Within HSE06 hybrid DFT, Ca₆Ir₆AlGa₂ in Immm is found to have a calculated band gap of 0.00 eV.

A neutral P antisite on the As site (site 1 of 2) in Ga₇PAs₂Sb₄ in Imm2 (28-atom cell, from the pure elements) was studied in DFT (PBEsol), where its formation energy equals -0.02 eV.

Within DFT (PBEsol), a (112̄0)-oriented surface of InAl₂NAs₂ in P3m1 (9.6 Å film) is found to have an electron affinity of 4.64 eV.

The (110) surface of Pd2AuSn4 in C2/m (11.2 Å film) was studied in vdW-DF-cx (remark: doubtful: it includes the strain energy of another functional's geometry), where its surface energy equals 0.91 J/m².

YRu4P2 in P42/mnm was studied in DFT (PBEsol), where its density of states within about 0.4 eV of the Fermi level equals 0.751 states/eV per atom, its shear modulus (Hill average) equals 87.56 GPa, its Young's modulus (Hill average) equals 233.8 GPa, its elastic constant C11 equals 330.5 GPa, its elastic constant C12 equals 215.0 GPa and its elastic constant C13 equals 161.6 GPa.

MgLu₂TiO₆ in R3̄ was studied in r2SCAN meta-GGA, where its formation energy equals -3.48 eV per atom.

The (110) surface of CoPtCuAl5 in P4mm (8.0 Å film) was studied in r²SCAN+rVV10 (remark: doubtful: it includes the strain energy of another functional's geometry), where its surface energy equals 1.66 J/m².

Within DFT-LDA, a neutral Ga antisite on the Fe site in FeCoGaSi in F4̄3m (32-atom cell) is found to have a density of states within about 0.4 eV of the Fermi level of 0.587 states/eV per atom, a spin polarisation near the Fermi level of 14.44 %, a net spin moment of the cell of 2.494 μB and a largest spin moment on one atom of 0.308 μB.

Within AM05, Mg at the Pt position in Pt₂Al₃ in P3̄m1 (1 in 18) is found to have a density of states within about 0.4 eV of the Fermi level of 0.188 states/eV per atom.

Within DFT (PBEsol), Ir₄In₃Sn₃ in P2/m is found to have a calculated band gap of 0.00 eV.

As measured, HPbOI (Pnma) has a volume of 21.56 Å³/atom (diffraction). laurionite-type HPbOI was studied in SevenNet-0 (machine-learned potential), where its volume equals 23.0 Å³ per atom.

Neutral O at an interstitial site in Sc₃InGaN₅ in R3m (40-atom cell) was studied in r2SCAN meta-GGA, where its largest shift of a host atom equals 0.458 Å.